compound & space group & system & measured & functional & remark & result \\
\hline
In₂PSb & Cm, No. 8 & - & - & PBEsol & without LO-TO splitting & highest Γ-point phonon frequency 308 cm^-1 \\
Ru₂CuAl₃ & P4/mmm, No. 123 & - & - & PBEsol & - & E_f -0.57 eV per atom \\
LiAgAl₂Se₄ & I4̄, No. 82 & - & - & HSE06 & - & E_f -1.01 eV per atom \\
MgZnSe₂ & P3m1, No. 156 & -2% strain applied along the [0001] axis & - & B1WC & - & calculated E_gap 2.57 eV \\
Zr₂Ni₂GeSi & P4mm, No. 99 & in the unit cell of Nb₂Ni₂GeSi & - & PBEsol & - & out-of-plane (c-axis) ρλ product 17.45 10⁻¹⁶ Ω m² \\
In₂GaAlSb₄ & Pmm2, No. 25 & - & - & TASK & - & hole conductivity effective mass (directional harmonic mean) 0.117 m₀ \\
Mg2InAl3O8 & R-3m & - & - & PET-OMat-S (machine-learned potential) & - & polycrystalline shear modulus in the Voigt-Reuss-Hill approximation 66.75 GPa; Hill Young's modulus E_H 176.0 GPa; elastic stiffness coefficient c11 276.7 GPa; elastic stiffness coefficient c12 114.3 GPa; elastic stiffness coefficient c13 82.23 GPa; elastic stiffness coefficient c33 346.1 GPa \\
ZrS₂ & P2₁/m, No. 11 & - & ZrS2 (P-3m1): highest zone-centre phonon 335 cm⁻¹ (Raman at room temperature) & r²SCAN & without LO-TO splitting & highest Γ-point phonon frequency 352 cm^-1 \\
Y₆MoO₁₂ & R3̄, No. 148 & [112̄0]–[11̄00] shear strain: +1.5% & - & PBEsol & without LO-TO splitting & highest Γ-point phonon frequency 748 cm^-1 \\
MgYZn₂Ga & I4̄m2, No. 119 & - & - & r2SCAN-L & - & DOS near E_F (about ±0.2 eV) 0.429 states/eV per atom \\
Ag3ZrF7 & Cm & - & - & r²SCAN & - & CBM effective mass 0.69 m₀ \\
KSr₄ & R3̄m, No. 166 & - & - & r²SCAN & - & E_f 0.09 eV per atom \\
Sn₃Ge₂Si₃ & P3m1, No. 156 & - & - & HISS & - & Θ_D (elastic) 334.6 K \\
PbGe₂SSeTe & I4mm, No. 107 & - & - & r²SCAN & - & CBM effective mass 0.20 m₀ \\
W2Se3Te & P3m1 & -3% biaxial strain in the (0001) plane & - & GW (G0W0@PBEsol) & - & calculated E_gap 1.25 eV \\
Y2VAu3 & R-3m & - & - & PBEsol & - & DOS near E_F (about ±0.2 eV) 1.179 states/eV per atom; electron spin polarization in an energy window around E_F 18.33 %; polycrystalline shear modulus in the Voigt-Reuss-Hill approximation 36.81 GPa; Hill Young's modulus E_H 99.13 GPa; elastic stiffness coefficient c11 143.9 GPa; elastic stiffness coefficient c12 85.89 GPa \\